DFT results

PBEsol+SOC predicts that NiPtBa₂Sb₂ (space group P6̄m2) has a N(E) within ~0.2 eV of EF of 0.925 states/eV per atom, a largest on-site spin moment of 0.181 μ_B and a magnitude of the largest atomic orbital magnetic moment of 0.026 μ_B.
PBEsol gives In₃Au₂Sb₂ (space group Fmm2) (at a pressure of 6 GPa) a N(E) within ~0.2 eV of EF of 0.400 states/eV per atom.
v2-sregTM predicts that Co₃Ir₃WTa (space group Amm2) has a N(E) within ~0.2 eV of EF of 0.472 states/eV per atom, a spin polarization near EF of -0.52 % and a largest on-site spin moment of 1.021 μ_B.
HSE06 predicts that CoPd2PtS6 (space group R-3) (on the lattice of CoPd2PtSe6) has a N(E) within ~0.2 eV of EF of 0.377 states/eV per atom.
vdW-DF gives AlNi₆Se₂ (space group I4mm) (remark: doubtful: the average over energy may be far from the value at the Fermi level itself, and can even change the other way) a N(E) within ~0.2 eV of EF of 0.650 states/eV per atom.
AM05 predicts that PdPt₃Fe₄ (space group Pmmm) has a N(E) within ~0.2 eV of EF of 0.716 states/eV per atom, a spin polarization near EF of -46.29 % and a largest on-site spin moment of 2.959 μ_B.
SCAN gives ZnMgCaSi₂ (space group I4̄m2) (keeping the CaAgZnSi₂ lattice) a N(E) within ~0.2 eV of EF of 0.231 states/eV per atom.
rSCAN predicts that Co3Cu (space group P-6m2) (-1.6% biaxial strain in the (0001) plane) has a N(E) within ~0.2 eV of EF of 0.835 states/eV per atom, a mean Fermi speed of 3.213 10⁵ m/s, a spin polarization near EF of -69.32 % and a largest on-site spin moment of 1.767 μ_B.
SCAN predicts that AlLu₄Mg₃ (space group P4/mmm) has a N(E) within ~0.2 eV of EF of 0.764 states/eV per atom.
AM05 predicts that FeMnNbSc (space group P4₂/mmc) (biaxially strained by +4.5% in the (001) plane, cell otherwise fixed) has a N(E) within ~0.2 eV of EF of 0.981 states/eV per atom, a spin polarization near EF of -59.29 %, a largest on-site spin moment of 0.697 μ_B, a total energy per atom referenced to zero strain of 65.45 meV atom⁻¹ and a direction-averaged in-plane stress σip (positive for tension) of 15.20 GPa.
WC predicts that NbW4 (space group I4/m) has a N(E) within ~0.2 eV of EF of 0.398 states/eV per atom.
r²SCAN predicts that ordered CdSe₀.₈Te₀.₂ (space group I4/mmm) has a N(E) within ~0.2 eV of EF of 0.139 states/eV per atom.
PBEsol gives Ti₂VSi₂C₅ (space group P3m1) (ε_biax = +3% in the (112̄0) plane) a N(E) within ~0.2 eV of EF of 0.502 states/eV per atom, a spin polarization near EF of 25.12 %, a largest on-site spin moment of 0.307 μ_B and a direction-averaged in-plane stress σip (positive for tension) of 10.14 GPa.
optB88-vdW predicts that AuNb (space group P4/mmm) (ε_biax = +1% in the (001) plane) has a N(E) within ~0.2 eV of EF of 0.844 states/eV per atom, a mean Fermi speed of 5.227 10⁵ m/s, a total energy per atom referenced to zero strain of 1.159 meV atom⁻¹ and a direction-averaged in-plane stress σip (positive for tension) of 1.258 GPa.
PBEsol+U gives Gd₂C (space group R3̄m) (uniaxial strain ε = -1% along [0001]) a N(E) within ~0.2 eV of EF of 0.586 states/eV per atom, a mean Fermi speed of 3.094 10⁵ m/s, a spin polarization near EF of -4.08 % and a largest on-site spin moment of 7.066 μ_B.
r²SCAN predicts that Cu₅Ge (space group C2/m) (ε_biax = -3.6% in the (100) plane) has a N(E) within ~0.2 eV of EF of 0.281 states/eV per atom and a direction-averaged in-plane stress σip (positive for tension) of -9.382 GPa.
LAK gives Fe6SnSi (space group R-3m) a N(E) within ~0.2 eV of EF of 0.544 states/eV per atom, a spin polarization near EF of -47.26 % and a largest on-site spin moment of 2.873 μ_B.
PBEsol gives WTa₃S₆ (space group R3) a N(E) within ~0.2 eV of EF of 0.520 states/eV per atom.
PBEsol+SOC predicts that Ti3Cu4 (space group I4/mmm) (+1.2% biaxial strain in the (001) plane) has a N(E) within ~0.2 eV of EF of 0.530 states/eV per atom, a largest on-site spin moment of 0.277 μ_B and a magnitude of the largest atomic orbital magnetic moment of 0.003 μ_B. In experiments on unstrained Ti3Cu4 (I4/mmm), the ordered moment is 0.17 μB (single crystal, for Ti, 5 K, single-crystal neutron diffraction).
r²SCAN predicts that Au3Cd4 (space group Immm) has a N(E) within ~0.2 eV of EF of 0.265 states/eV per atom.
PBEsol predicts that BiIrCa₂O₆ (space group P1̄) (keeping the Sr₂IrBiO₆ lattice) has a N(E) within ~0.2 eV of EF of 0.619 states/eV per atom, a spin polarization near EF of -21.69 % and a largest on-site spin moment of 0.430 μ_B.
r²SCAN predicts that PtIr₈ (space group I4/mmm) has a N(E) within ~0.2 eV of EF of 0.958 states/eV per atom, a shear modulus (VRH average) of 215.8 GPa, a Hill Young's modulus EH of 540.6 GPa, a single-crystal elastic constant C11 of 666.2 GPa, a single-crystal elastic constant C12 of 178.9 GPa and a single-crystal elastic constant C13 of 244.5 GPa.
PBEsol predicts that ZrV2C2 (space group Immm) has a N(E) within ~0.2 eV of EF of 0.369 states/eV per atom.
LDA gives NiMn₃ (space group I4/mmm) a N(E) within ~0.2 eV of EF of 0.957 states/eV per atom, a spin polarization near EF of 20.93 % and a largest on-site spin moment of 1.245 μ_B.